* Cd14Se16Ti (P-42m): r2SCAN+rVV10 calculated bandgap energy 1.25 eV
* Cs3PtRbTe (P21/m): r2SCAN+rVV10 atomic volume 42.7 Å³/atom
* Mg16STe31Zn16 (Cmm2): HSEsol calculated bandgap energy 2.40 eV
* Ag6MgF12 (R-3): r2SCAN magnetization M 0.21 μB per atom
* Ta3RhGe2C (P3m1): r2SCAN magnetization M 0.00 μB per atom
* BeF4Mg (010) surface (Cmcm): r2SCAN+rVV10 E_surf 0.73 J m⁻²
* ScSiTi (P4/nmm): r2SCAN atomic volume 18.2 Å³/atom
* CaFNaO4SiSr (001) surface (P21/c): r2SCAN E_surf 0.85 J m⁻²
* LaNbO6Ti (P212121): HSE06 calculated bandgap energy 4.52 eV
* BiS3Sc (Fddd): r2SCAN+rVV10 E_f -1.30 eV atom⁻¹
* CoGaNi2Ti2 (P-3m1): r2SCAN crystallographic density D_x 7.39 g/cm^3, decomposition energy (negative if stable) 9 meV/atom, cohesive energy (E_coh) 4.87 eV atom⁻¹, DOS(E_F) 0.47 per eV per atom
* BiTe2 (P-3m1): rev-vdW-DF2 crystallographic density D_x 7.63 g/cm^3, decomposition energy (negative if stable) 91 meV/atom, DOS(E_F) 0.72 per eV per atom
* brucite H2MgO2 (P-3m1): r2SCAN rigidity modulus 42 GPa, Young's modulus 99 GPa [measured: shear modulus 35.8 GPa (Brillouin elastic constants)]
* KMnW2O8 (P-1): r2SCAN rigidity modulus 42 GPa, Young's modulus 106 GPa
* Al2TeO6 (Pnma), (011) surface: r2SCAN E_surf 1.55 J m⁻²
* Hf5Sn7O24 (P1): r2SCAN+rVV10 for the defects, against the other code's G0W0 band edges p-type limit of E_F − E_V(G0W0) 1.47 eV